| compound | symmetry | system | theory | remark | result | experiment |
|---|---|---|---|---|---|---|
| Sr2YbNbO6 | P21/c, #14 | (11-3) facet | r2SCAN+rVV10 | - | surface energy per unit area 1.42 J/m^2 | - |
| Ni2V4O9 | P-3c1, #165 | (01-12) facet | r2SCAN+rVV10 | - | surface energy per unit area 1.49 J/m^2 | - |
| Hf5TaGe4 | P4/m, #83 | (130) facet | r2SCAN | - | surface energy per unit area 2.16 J/m^2 | - |
| Y3C2 | Fddd, #70 | - | r2SCAN+rVV10 | - | K0 83 GPa | - |
| orthorhombic perovskite lead(II) zirconate | Pbam, #55 | - | a fit to the RPA's screening (on r2SCAN's bands) | - | inverse screening length 1.34 Å⁻¹ | - |
| ZrPdAl2 | Cmcm, #63 | (132) facet | r2SCAN | - | workfunction 4.33 eV | - |
| Bi4MnFe3O12 | P1, #1 | - | r2SCAN+rVV10 | - | K0 117 GPa | - |
| Pt7InSi2 | I4/mmm, #139 | (001) facet | r2SCAN | on the Pt side of (001), with the saddle 0.87 eV below the gas | DFT-r2SCAN reaction barrier for H2S dissociation starting from the free molecule and clean surface 0.00 eV | - |
| SrGa8Ge3Br32 | C2/m, #12 | - | rev-vdW-DF2 | - | E_form -0.83 eV per atom | - |
| TaNi2Ru | P4/mmm, #123 | (100) facet | r2SCAN | - | surface energy per unit area 2.96 J/m^2 | - |
| Al4C2SeS | I-4 | - | r2SCANh | - | E_form -0.66 eV per atom | - |
| Sc3AlN2 | P63/mmc, #194 | (0001) facet | r2SCAN | - | surface energy per unit area 1.84 J/m^2 | - |
| Zn8TeSe7 | F-43m | - | HSE06 | - | calculated band gap with SOC 1.94 eV | - |
| CaTi2F10 | C2/m, #12 | - | PBE0 | - | calculated electronic band gap 7.40 eV | - |
| Ti3O5 | C2/m | - | r2SCAN+U | - | net magnetization 0.00 μB per atom | - |
| BaAu3Si | I4mm, #107 | (112) facet | r2SCAN | on the Si side of (112), O next to Au and Ba, H to Si | r2SCAN dissociative adsorption energy of H2O (adjacent fragments) -0.77 eV | - |
| L12 Ni3Ge | Pm-3m, #221 | He_i | r2SCAN | - | binding energy Eb of one inserted He atom -4.83 eV; effective volume of one added helium atom 9.3 Å³; difference in total cell magnetic moment (with minus without one interstitial He atom) -1.53 μB | - |
| Na3InBi2 | P21/c | (21-1) surface | r2SCAN+rVV10 | - | surface energy per unit area 0.42 J/m^2 | - |
| V2Mo13 | P-1, #2 | (-211) facet | r2SCAN | - | workfunction 4.54 eV | - |
| Mg4Rh7As6 | Im-3m, #229 | - | r2SCAN | - | K0 149 GPa | - |
| ScNi2Ge | Fm-3m, #225 | (331) facet, ISPIN = 1 | r2SCAN | - | workfunction 3.61 eV | - |
| Y4Te3Se4 | C2/m, #12 | - | r2SCAN+rVV10 | - | shear elastic modulus 26 GPa; Young's modulus E 66 GPa | - |
| Ca2GaSbN4 | Pmn21, #31 | - | HSE06 | - | calculated smallest direct gap 2.23 eV; calculated band gap with SOC 2.16 eV; calculated density 4.46 g/cm3; decomposition energy ΔEd (compound minus competing phases) 198 meV/atom | - |
| La2Pd3In4 | Pnma, #62 | - | r2SCAN | - | E_form -0.80 eV per atom | - |
| TbNiGe2 | Cmcm, #63 | - | revTPSS | - | E_form -0.82 eV per atom | - |
| Ti7Sn(CO3)16 | P-1, #2 | - | r2SCANh | - | calculated electronic band gap 3.30 eV | - |
| Y7Ag3 | P63mc, #186 | (20-21) facet | r2SCAN | - | surface energy per unit area 1.06 J/m^2 | - |
| SnV6O12 | R-3 | (0001) surface | r2SCAN | - | workfunction 4.97 eV | - |
| β-lithium metagallate | - | atoms: as cut | G₀W₀@r2SCAN | - | one-shot GW band gap 6.22 eV | optical gap 5.6 eV (at an unstated temperature, on a sample made by ion exchange) |
| KCu3Sb2 | C2/m, #12 | - | r2SCAN, from the Fermi surface | - | average plasma frequency ωp 3.66 eV | - |
| MgZnS2 | Pna21, #33 | - | r2SCAN | - | net magnetization 0.00 μB per atom | - |
| AgBi4Te7 | P-3m1, #164 | - | r2SCAN+rVV10 | - | calculated density 7.73 g/cm3; decomposition energy ΔEd (compound minus competing phases) 28 meV/atom; cohesive energy per atom 2.78 eV per atom; density of states at the Fermi energy 0.56 per eV per atom | - |